## Cu3In2GaO6 [C2/m]
DFT-PBEsol results
formation energy per atom: -1.23 eV/atom

## Pb2HfTiO6 [P4/mmm], at 3 gigapascals
DFT-PBEsol results
cell parameter a: 4.014 angstrom
cell parameter along the c axis: 7.944 angstrom
ρ: 9.560 g/cm³
mean nearest-neighbour (NN) spacing: 2.126 angstrom
minimum distance from Pb to its nearest neighbors: 2.760 angstrom
longest Pb–neighbour distance in the first coordination sphere: 2.888 angstrom

## zincblende mercury(II) selenide [F-43m]
PBEsol+D3(BJ) results
atomic volume: 28.9 A^3/atom
observed: volume = 27.98 Å³/atom (diffraction)

## ordered Mg0.25Zn0.75O [P3m1], -2% [0001] uniaxial strain
DFT-PBEsol results
strain averaged over the two transverse directions: 0.659 %

## Ga2AlAsSb2 [Imm2], -2% isotropic strain within the (001) plane
DFT-PBE results
atomic volume: 27.2 A^3/atom

## InGaO3 [Pnma]
MACE-MPA-0 (machine-learned potential) results
formation energy per atom: -1.81 eV/atom

## RuNi [R-3m]
PW91 results
remark: doubtful: it includes the strain energy of another functional's geometry
formation energy per atom: 0.18 eV/atom

## V13Ni3 [P4/mmm]
MACE-MPA-0 (machine-learned potential) results
atomic volume: 12.9 A^3/atom